triclinic C10HgMn2O10 [P-1, #2], pressure: 1.5 GPa by rVV10 (remark: doubtful) => mean electron mass 3.31 m_e
trigonal Li2Ta2SeTe3 [P3m1, #156], pressure: 1 GPa by DFT (PBEsol) => mean electron mass 0.41 m_e
trigonal InScAl2N4 [P3m1, #156] by DFT (PBEsol) => mean electron mass 0.28 m_e
triclinic C4H12F4O2Se2Sn2 [P-1, #2] by r²SCAN+D3(BJ) (remark: doubtful) => mean electron mass 1.59 m_e
2H-CuGaO2, +1% [0001] uniaxial strain by PBEsol+D3(BJ) => mean electron mass 0.45 m_e
α-B, ε_biax = +2.4% in the (11-20) plane by hybrid DFT (HSE06) => mean electron mass 0.58 m_e; vs experiment: unstrained B (β-rhombohedral, R-3m): electron mass 4.5 m_e
tetragonal Zn3Se2Te [I-4m2, #119], +3% [100] uniaxial strain by DFT (PBEsol) => mean electron mass 0.08 m_e
rhombohedral BeCd3Te3S [R3m, #160] by HISS+SOC => mean electron mass 0.16 m_e
monoclinic Pb3Zn2Sn3S8 [Cm, #8], in the Pb3Cd2Sn3S8 lattice by DFT (PBEsol) => mean electron mass 0.27 m_e
tetragonal AuAlS2 [P42/m, #84] by DFT (LDA) => mean electron mass 0.71 m_e
monoclinic HgCuO [P21/m, #11] by DFT (r2SCAN) (remark: doubtful) => mean electron mass 0.46 m_e
tetragonal Sr2Sc2O5 [P4/mmm, #123] by MS2 => mean electron mass 0.76 m_e
wurtzite InP [P63mc], +2.25% shear strain between [0001] and [1-100] by optB86b-vdW => mean electron mass 0.05 m_e; vs experiment: InP (P63mc): electron mass 0.093 m_e (nanostructure, in the basal plane, magneto-photoluminescence up to 29 T)
Li2SrCrO4 [I-42m] by DFT (r2SCAN) => mean electron mass 2.30 m_e
monoclinic In2Sc3GaN6 [Pm, #6] by DFT (r2SCAN) => mean electron mass 0.28 m_e
trigonal Li2PbF6 [P-31m, #162] by BLYP => mean electron mass 0.87 m_e
monoclinic SrN6 [P21/m, #11] by DFT (r2SCAN) => mean electron mass 1.47 m_e
triclinic Ga2TeSe2 [P1, #1], ε_biax = -2.4% in the (001) plane by DFT (r2SCAN) => mean electron mass 0.29 m_e
rhombohedral In2GaB2N5 [R3m, #160] by DFT (r2SCAN) => mean electron mass 0.19 m_e
triclinic AlPTe2Se2 [P1, #1] by PBEsol+D3(BJ) => mean electron mass 0.64 m_e
Tl2NbO3F [I4mm] by DFT (LDA) (remark: doubtful: it relaxed to a cell whose proportions differ from the given one's by over 8%) => mean electron mass 0.41 m_e
monoclinic KMgPO4 [P21/c, #14] by BLYP => mean electron mass 0.50 m_e
rhombohedral LiLuS2 [R-3m, #166], -4.5% biaxial strain parallel to (0001), zero out-of-plane strain by DFT (r2SCAN) => mean electron mass 0.39 m_e
orthorhombic CaPb2Te3 [Immm, #71] by TASK (remark: doubtful) => mean electron mass 0.18 m_e